Calculated properties

HSE06 run on cubic GeTe (#225) finished: calculated band gap Eg = 0.43 eV [experimental value: GeTe (distorted rock salt, R3m): band gap = 0.6 eV]
r2SCAN+rVV10 run on Ba3In2O5Br (#123) finished: total magnetic moment per atom = 0.00 μB/atom
r2SCAN run on Na2Al2Sb2O7 (P-3) finished: D_calc = 3.90 g cm⁻³, E_compound − E_competing phases = -4 meV per atom, cohesion energy = 4.93 eV atom⁻¹
r2SCAN run on Th-Hf-Pt compound ThHfPt2 (#62), non-spin-polarized finished: D_calc = 15.43 g cm⁻³, cohesion energy = 7.15 eV atom⁻¹, Fermi-level density of states = 0.568 per eV per atom
r2SCAN run on SrEu(CO3)2 (#6) (remark: the magnetic order is undecided) finished: total magnetic moment per atom = 0.70 μB/atom
r2SCAN run on Lu-Fe-Co compound Lu2Fe3Co (#53) finished: volume = 15.4 A^3/atom
PBE run on Cu2GeSe3 (#5) finished: formation energy = -0.19 eV atom⁻¹ [experimental value: Cu2GeSe3 (Cc): formation enthalpy = -170 kJ/mol (at 298 K, by electromotive force measurements)]
PBE run on Li-Ta-Os-Al compound Li2Ta3Os2Al (#224) finished: total magnetic moment per atom = 0.00 μB/atom